Calculated properties

SCAN+rVV10 run on MgTiFe4 [F-43m, No. 216] (remark: doubtful) finished: magnetic moment per atom = 1.09 Bohr magnetons per atom
sX-LDA run on NaBaVF6 [P312, No. 149], under biaxial strain of +1% in the (0001) plane, other dimensions fixed finished: magnetic moment per atom = 0.22 Bohr magnetons per atom
MS-B86bl run on cubic perovskite barium ruthenate [Pm-3m, No. 221] finished: magnetic moment per atom = 0.41 Bohr magnetons per atom; vs lab value: saturation moment per atom = 0.16 μB (3C cubic perovskite)
PBEsol run on CoAuAgIn [I-4m2, No. 119], at p = 3 GPa finished: magnetic moment per atom = 0.00 Bohr magnetons per atom
rSCAN run on PbMnCdF6 [P312], on the lattice of PbMnZnF6 finished: magnetic moment per atom = 0.56 Bohr magnetons per atom
PBEsol+SOC run on CrMnGe [P6_3/mmc, No. 194] (remark: doubtful) finished: magnetic moment per atom = 0.21 Bohr magnetons per atom
PBEsol run on LaFeNb2O7Br [P4/mmm, No. 123] finished: magnetic moment per atom = 0.35 Bohr magnetons per atom
PBEsol+SOC run on ScMnGe [I4/mmm] finished: magnetic moment per atom = 0.94 Bohr magnetons per atom
r2SCAN run on TlCoF3 [P4/mmm, No. 123] finished: magnetic moment per atom = 0.00 Bohr magnetons per atom
LDA run on Cr2Pd3Pt3 [Fmmm, No. 69], magnetic ordering: ferromagnetic finished: magnetic moment per atom = 0.65 Bohr magnetons per atom
HSE06 run on URuGa5 [P4/mmm, No. 123] finished: magnetic moment per atom = 0.00 Bohr magnetons per atom
HSE06 run on MoRuIrO6 [P-3m1, No. 164], at p = 2 GPa finished: magnetic moment per atom = 0.21 Bohr magnetons per atom